First-principles data

formula, symmetry, method, remark, result, lab value
LiV(PO4)(OH), "P-1, #2", r2SCAN, -, largest atomic magnetic moment 1.56 μB; saturation magnetization 0.27 T; ferromagnetic stabilization energy relative to the lowest competing magnetic order 1 meV per magnetic atom, -
PbVO(BO3), "Pnma, #62", r2SCAN, the magnetic order is undecided, largest atomic magnetic moment 1.49 μB; saturation magnetization 0.00 T; ferromagnetic stabilization energy relative to the lowest competing magnetic order 0.0 meV per magnetic atom, -
ZnCoGe2O6, "C2/c, #15", r2SCAN+U, -, largest atomic magnetic moment 2.62 μB; saturation magnetization 0.00 T; ferromagnetic stabilization energy relative to the lowest competing magnetic order -2 meV per magnetic atom, -
Cs2KCeCl6, "Fm-3m, #225", r2SCAN, -, largest atomic magnetic moment 0.99 μB; saturation magnetization 0.03 T; ferromagnetic stabilization energy relative to the lowest competing magnetic order 0.0 meV per magnetic atom, -
K2LiFe3Se4, "Cm, #8", r2SCAN, -, largest atomic magnetic moment 3.26 μB; saturation magnetization 0.00 T; ferromagnetic stabilization energy relative to the lowest competing magnetic order -21.1 meV per magnetic atom, -
CoNi3Si2, P-3m1, r2SCAN, -, largest atomic magnetic moment 1.17 μB; saturation magnetization 0.00 T; spin polarization ratio at the Fermi energy (absolute value) 0.0 %; ferromagnetic stabilization energy relative to the lowest competing magnetic order -7 meV per magnetic atom, -
FeZrCl6, P-31c, r2SCAN+U, the magnetic order is undecided, largest atomic magnetic moment 3.62 μB; saturation magnetization 0.00 T; ferromagnetic stabilization energy relative to the lowest competing magnetic order 0.0 meV per magnetic atom, -
corundum-type Mn2O3, "R-3c, #167", r2SCAN+U, -, largest atomic magnetic moment 3.60 μB; saturation magnetization 1.81 T; spin polarization ratio at the Fermi energy (absolute value) 100 %; ferromagnetic stabilization energy relative to the lowest competing magnetic order 65 meV per magnetic atom, "Mn2O3 (Pbca): ordered moment 3.1 μB (for Mn, 2 K, neutron powder diffraction)"
GdHO, "Pnma, #62", PBE, -, largest atomic magnetic moment 6.78 μB; saturation magnetization 0.00 T; ferromagnetic stabilization energy relative to the lowest competing magnetic order -8 meV per magnetic atom, -
Co2Mn3F10, "C2/m, #12", PBE+U, the magnetic order is undecided, largest atomic magnetic moment 4.28 μB; saturation magnetization 0.51 T; ferromagnetic stabilization energy relative to the lowest competing magnetic order -17 meV per magnetic atom, -
NiCrVO5, "C2/c, #15", r2SCAN+rVV10, the magnetic order is undecided, largest atomic magnetic moment 2.31 μB; saturation magnetization 0.00 T; ferromagnetic stabilization energy relative to the lowest competing magnetic order -33 meV per magnetic atom, -
EuPtN, P42/mmc, r2SCAN, -, largest atomic magnetic moment 6.62 μB; saturation magnetization 1.49 T; spin polarization ratio at the Fermi energy (absolute value) 38 %; ferromagnetic stabilization energy relative to the lowest competing magnetic order 4 meV per magnetic atom, -
Fe2TiGa, Fm-3m, PBE, -, largest atomic magnetic moment 0.61 μB; saturation magnetization 0.21 T; spin polarization ratio at the Fermi energy (absolute value) 87 %, -
CsCrWCl6, "Cm, #8", r2SCAN+U+rVV10, -, largest atomic magnetic moment 3.41 μB; saturation magnetization 0.00 T; ferromagnetic stabilization energy relative to the lowest competing magnetic order -107.5 meV per magnetic atom, -
Fe2As, "P4/nmm, #129", r2SCAN, -, largest atomic magnetic moment 2.94 μB; saturation magnetization 0.00 T; spin polarization ratio at the Fermi energy (absolute value) 0.0 %; ferromagnetic stabilization energy relative to the lowest competing magnetic order -5 meV per magnetic atom, "ordered moment 2.05 μB (for Fe, 290 K, Fe II site)"
NaMnGe, "P63/mmc, #194", r2SCAN, -, largest atomic magnetic moment 4.13 μB; saturation magnetization 0.86 T; spin polarization ratio at the Fermi energy (absolute value) 83 %; ferromagnetic stabilization energy relative to the lowest competing magnetic order 90.4 meV per magnetic atom, -